Computed values

| Formula | Space group | System | expt. | Theory | Remark | Result |
|---|---|---|---|---|---|---|
| InGaO3 | Pcca | - | InGaO3 (β-Ga2O3 type, C2/m): band gap 3.3 eV (approximate) | HSE | - | computed energy gap 3.0 eV |
| Ga5AlN4As2 | P3m1 | - | - | PET-MAD-S 1.6 (machine-learned potential) | without LO-TO splitting | highest-frequency Γ mode without LO–TO splitting 654 cm⁻¹ |
| MoTa5 | P4/mmm, no. 123 | - | - | r²SCAN | - | calculated density 15.76 g/cm3; mean NN distance 2.813 Å; cell parameter a 3.265 Å; unit-cell parameter c 9.892 Å; average distance from the Ta site to its first coordination shell 2.943 Å |
| Al2Co3Zn | P4/mmm, no. 123 | - | - | GGA-PBEsol | - | bulk modulus B 192 GPa |
| NiPdSi2 | Cm, no. 8 | - | - | r²SCAN | - | mean distance between the palladium site and the 13 closest atoms 2.731 Å |
| InPtRhZr | I-4m2, no. 119 | - | - | r²SCAN | - | average DOS within approximately ±0.2 eV of the Fermi level 0.302 states/eV per atom; average vF 2.920 10⁵ m/s; direction-averaged Drude plasma frequency 2.109 eV; c-axis Drude plasma frequency 2.650 eV; directionally averaged resistivity–mean free path product 49.33 10⁻¹⁶ Ω m²; (ρλ)_c 35.24 10⁻¹⁶ Ω m² |
| scandium oxysulfide | P-3m1, no. 164 | -1.5% uniaxial strain along [0001] | unstrained Sc2O2S (P63/mmc): volume 13.43 Å³/atom (diffraction) | PET-OMat-S+D3(BJ) (machine-learned potential) | - | average volume per atom 13 Å³/atom |
| rutile SnO2 | P42/mnm | +2% biaxial strain in the (100) plane | unstrained SnO2 (P42/mnm): volume 11.92 Å³/atom (diffraction) | GGA-PBEsol | - | average volume per atom 12 Å³/atom |